Computed values

We ran HSE06 hybrid DFT on an isolated sheet of chromium iron bromide (CrFeBr6) (remark: not the ground state; doubtful) and found that its calculated energy gap is 2.3 eV.
We ran CHGNet 0.3.0+D3(BJ) (machine-learned potential) on ordered CdSe0.5S0.5 [P-4m2, no. 115] (+1% uniaxial strain along [100]) and found that its lowest zone-center optical phonon frequency (negative if imaginary) is 36.29 cm^-1.
We ran DFT (PBE) on ScCu2InO4 [P-3m1] and found that its electron band mass is 0.47 m_0.
Experiment gives AlN (F-43m) a highest zone-centre phonon of 646 cm⁻¹ (film, infrared spectroscopic ellipsometry). We ran revPBE on aluminum nitride (remark: without LO-TO splitting) and found that its highest phonon wavenumber at q = 0 (without LO–TO splitting) is 702 cm^-1.
We ran PET-OMAD-S (machine-learned potential) on scandium aluminum indium oxide (ScAlIn2O6) [R3, no. 146] (-1.5% uniaxial strain along [0001]) and found that its strain-induced change in total energy is 1.447 meV atom⁻¹ and its σ_uniaxial (tensile > 0) is -2.800 GPa.
When scandium indium gallium oxide (ScInGa2O6) [R3, no. 146] is calculated with SevenNet-0 (machine-learned potential), the B_0 is 161 GPa.
When Pb2GeS3 [P-3m1, no. 164] is calculated with TASK (remark: doubtful), the harmonic mean of the directional hole effective masses is 0.117 m_0.
We ran DFT-LDA on SnGe [Pmna] and found that its D(E) averaged from about 0.2 eV below to about 0.2 eV above E_F is 0.108 states/eV per atom.
When ordered GaSe0.5S0.5 [P-6m2, no. 187] is calculated with PBE+D3, the calculated energy gap is 0.9 eV.
When an isolated sheet of PTO is calculated with DFT (PBEsol) (remark: doubtful: the cell may not be fully relaxed), the electron band mass is 2.79 m_0.
When hafnium niobium nitride (Hf3NbN4) [Pm-3m, no. 221] is calculated with DFT-LDA (remark: doubtful: it includes the strain energy of another functional's geometry), the ΔH_f is -2.2 eV atom⁻¹.
We ran PBE+D3(BJ) on InTe [C2/m] (remark: without LO-TO splitting) and found that its highest phonon wavenumber at q = 0 (without LO–TO splitting) is 183 cm^-1.
When lithium arsenide [Fm-3m, no. 225] is calculated with GW (G0W0 from PBE), the calculated energy gap is 1.8 eV.
When yttrium scandium nitride (Y2Sc3N5) [I4/mmm, no. 139] is calculated with DFT (PBEsol), the unit-cell edge length a is 3.294 angstrom, the unit-cell edge length c is 23.09 angstrom, the ρ_calc is 5.072 g/cm^3 and the mean nearest-neighbour distance is 2.238 angstrom.
When rubidium hexafluoroarsenate [R-3, no. 148] (on the lattice of KAsF6) is calculated with GW (G0W0 from PBE), the calculated energy gap is 9.8 eV.
When ordered Ge0.5Si2.5N4 [Pm, no. 6] (-1.2% biaxial strain in the (100) plane) is calculated with DFT (PBEsol), the strain-induced change in total energy is 4.464 meV atom⁻¹ and the half-trace of the in-plane stress tensor (compression negative) is -5.592 GPa.
We ran WC on the Fe-Pt-Ni compound Fe6PtNi [P4/mmm, no. 123] and found that its calculated energy gap is 0.0 eV.
When ordered PtGe0.25Si0.75 [Pm, no. 6] (+2% uniaxial strain along [100]) is calculated with DFT (PBEsol), the calculated energy gap is 0.0 eV.
We ran r2SCAN meta-GGA on tantalum niobium carbide (Ta2NbC3) [Immm, no. 71] and found that its D(E) averaged from about 0.2 eV below to about 0.2 eV above E_F is 0.297 states/eV per atom.
When Ge8S3Se2Te3 [C2/m] is calculated with SevenNet-l3i5 (machine-learned potential) (remark: without LO-TO splitting), the highest phonon wavenumber at q = 0 (without LO–TO splitting) is 214 cm^-1.
As measured, K2TeCl6 (Fm-3m) has a volume of 28.96 Å³/atom (diffraction). When monoclinic potassium hexachlorotellurate is calculated with r2SCAN meta-GGA, the atomic volume is 30 Å^3/atom.
Experimentally, Zn3As2 (Pn-3m) has a volume of 19.61 Å³/atom (diffraction). When zinc arsenide [Pn-3m, no. 224] is calculated with PW91, the atomic volume is 21 Å^3/atom.
We ran HSE06@PBE on an isolated sheet of CdSeMoO6 (+1% biaxial strain in its plane) and found that its calculated energy gap is 5.0 eV.
When yttrium gallium aluminum oxide (YGa5Al2O12) [R3, no. 146] is calculated with MACE-MPA-0 (machine-learned potential) (remark: without LO-TO splitting), the highest phonon wavenumber at q = 0 (without LO–TO splitting) is 688 cm^-1.